Simulation summary

D022 NbGa3
functional: DFT (PBEsol)
mean atomic volume: 15.5 Å³ per atom
experimental value: volume 15.69 Å³/atom (diffraction)

Ge2Si (P3m1), +1.5% biaxial strain parallel to (0001)
functional: DFT (PBEsol)
mean atomic volume: 22.5 Å³ per atom

BN (Fmm2)
functional: DFT (LDA)
mean atomic volume: 8.8 Å³ per atom
experimental value: BN (F-43m): volume 5.91 Å³/atom (diffraction)

In4PSb3 (Pmm2)
functional: DFT (LDA)
mean atomic volume: 31.3 Å³ per atom

In2PAs (P-4m2), external pressure of 1 GPa
functional: DFT (PBEsol)
mean atomic volume: 26.9 Å³ per atom

CsCl-type LiPb
functional: DFT (r2SCAN)
mean atomic volume: 22.1 Å³ per atom
experimental value: volume 21.84 Å³/atom (diffraction)

CdZnTe2 (R3m), -1% uniaxial deformation along [11-20]
functional: bond-order (force field)
mean atomic volume: 30.5 Å³ per atom

Zr6AlSb (P-6m2), external pressure of 7.5 GPa
functional: DFT (r2SCAN)
mean atomic volume: 20.3 Å³ per atom